Within HSE06, tetragonal BNiRh₂Y (space group P4/mmm, tetragonal) (uniaxial strain ∥ [100]: +1%) is found to have a volume of 13.8 Å³/atom.

Within PBEsol, tetragonal OSbTaY (space group P4/nmm, tetragonal) is found to have a volume of 19.0 Å³/atom.

Within PBEsol, rhombohedral AlGa₆N₇ (space group R3m, rhombohedral) is found to have a volume of 11.2 Å³/atom.

Within r²SCAN+D3(BJ), rhombohedral S₅SeSn₃ (space group R3, rhombohedral) (uniaxial strain ∥ [11-20]: -2.25%) is found to have a volume of 23.3 Å³/atom.

hexagonal BSiTa₂ (space group P6₃/mmc, hexagonal) was studied in PBEsol, where its volume equals 14.1 Å³/atom.

Within WC, Sr2CdAu (space group Amm2) is found to have a volume of 30.9 Å³/atom.

3R-CuInO₂ was studied in PET-MAD-S 1.6+D3(BJ) (machine-learned potential), where its volume equals 13.5 Å³/atom. Measurements on it find a volume of 13.60 Å³/atom (diffraction).

Within PBEsol, cubic AgTi₃ (space group Pm-3n, cubic) is found to have a volume of 16.3 Å³/atom. Measurements on AgTi3 (P4/mmm) find a volume of 17.31 Å³/atom (diffraction).

orthorhombic CCo₂ (space group Pnnm, orthorhombic) (-1.5% (001) biaxial strain) was studied in PET-OMat-S (machine-learned potential), where its volume equals 9.0 Å³/atom. Experiment gives unstrained CCo2 (Pnnm) a volume of 9.38 Å³/atom (diffraction).

Within PET-OMat-S (machine-learned potential), orthorhombic IrPtSi₂ (space group Pmc2₁, orthorhombic) is found to have a volume of 14.9 Å³/atom.

Ti3SnO8 (space group C222) was studied in GFN1-xTB (tight binding), where its volume equals 10.4 Å³/atom.

Within WC, monoclinic ordered Hg₀.₅Zn₀.₅Se (space group Cm, monoclinic) (at 4 GPa) is found to have a volume of 24.7 Å³/atom.

Within PET-OMAD-S (machine-learned potential), cubic C (space group Fd-3m, cubic) (+1.2% (110) biaxial strain) is found to have a volume of 5.7 Å³/atom. In the lab, unstrained C (Fd-3m) shows a volume of 5.67 Å³/atom (313 K, diffraction).

WPt2 (space group I4/mmm) was studied in PET-OMAD-S (machine-learned potential), where its volume equals 15.3 Å³/atom.

Within PET-OMat-S (machine-learned potential), Na2AlGaS4 (space group I-4) is found to have a volume of 23.4 Å³/atom.

Mg2Zn2STe3 (space group Pmm2) was studied in PBEsol+U, where its volume equals 27.5 Å³/atom.

Within r²SCAN, tetragonal Ba₂O₆SnTa (space group P4/mmm, tetragonal) (uniaxial strain ∥ [110]: -1.5%) is found to have a volume of 14.4 Å³/atom.

Within LDA, AgIn3As2S2 (space group P-4m2) (at 1.5 GPa) is found to have a volume of 24.9 Å³/atom.

Within LDA, rocksalt InP is found to have a volume of 19.9 Å³/atom. Measurements on InP (F-43m) find a volume of 25.03 Å³/atom (diffraction).

monoclinic InO₄Ta (space group C2/m, monoclinic) was studied in PBEsol, where its volume equals 14.2 Å³/atom. Experimentally, InO4Ta (P2/c) has a volume of 11.98 Å³/atom (diffraction).

TeS2 (space group R-3m) was studied in PET-OMAD-S+D3(BJ) (machine-learned potential) (remark: doubtful: it relaxed to a cell whose proportions differ from the given one's by over 8%), where its volume equals 22.5 Å³/atom.

Within HSE06, SrTiSi2O7 (space group Cmcm) (+1.5% uniaxial strain along [001]) is found to have a volume of 12.6 Å³/atom.

Within r²SCAN+D3(BJ)-ATM+SOC, tetragonal BiBrCa₄Te₂ (space group I4/mmm, tetragonal) is found to have a volume of 31.6 Å³/atom.

hexagonal PtSbSr (space group P-6m2, hexagonal) was studied in TM, where its volume equals 26.1 Å³/atom.

Within MACE-MPA-0 (machine-learned potential), orthorhombic AlCo₅Ta₂ (space group C222, orthorhombic) (uniaxial strain ∥ [100]: +2.4%) is found to have a volume of 12.8 Å³/atom.

Within SCAN+rVV10, tetragonal Pt₃Rh (space group P4/mmm, tetragonal) is found to have a volume of 14.4 Å³/atom.

Within PBEsol, tetragonal HfO₄Si (space group I4₁/amd, tetragonal) (-1% (100) biaxial strain) is found to have a volume of 10.6 Å³/atom. When unstrained HfO4Si (I41/amd) is measured, the volume is 10.73 Å³/atom (diffraction).

Within r²SCAN-L, WC (space group P21/m) is found to have a volume of 11.5 Å³/atom. Experimentally, WC (P-6m2) has a volume of 10.38 Å³/atom (diffraction).

monoclinic In₃PdSr₂ (space group Cm, monoclinic) was studied in PBEsol, where its volume equals 26.7 Å³/atom.

zincblende BeS (space group F-43m, cubic) (-1% (111) biaxial strain) was studied in optPBE-vdW, where its volume equals 14.4 Å³/atom.

trigonal C₂N₂TaV₃ (space group P3m1, trigonal) was studied in PBEsol, where its volume equals 9.4 Å³/atom.

Within r²SCAN+SOC, trigonal AgCu₃Hg₂ (space group P-3m1, trigonal) is found to have a volume of 15.4 Å³/atom.